At the HSE06 level, A-site-ordered spinel CuInCr4S8 shows a theoretical band gap of 1.84 eV.

According to r2SCAN+rVV10, magnesium telluride (MgTe) (No. 131) has a theoretical band gap of 1.16 eV. Measurements on MgTe (phase not stated) find a band gap of 3.49 eV.

At the HSE06 level, Sn3GeS4 (No. 146) shows a theoretical band gap of 2.05 eV. When Ge0.25Sn0.75S (Pnma) is measured, the band gap is 1.27 eV (nanostructure, diffuse reflectance).

According to HSE06, K2Fe2Si2O7(O2) (No. 2) has a theoretical band gap of 4.01 eV.

At the r2SCANh level, Cs4SnGe6Si2 (No. 8) shows a theoretical band gap of 2.38 eV.

According to HSE06, CrOsO4 (No. 109) has a theoretical band gap of 0.79 eV.

According to r2SCAN, Y7NiB13 (No. 174) has a theoretical band gap of 0.00 eV.

According to HSE06, FeCN3H6S2 (No. 15) has a theoretical band gap of 2.84 eV.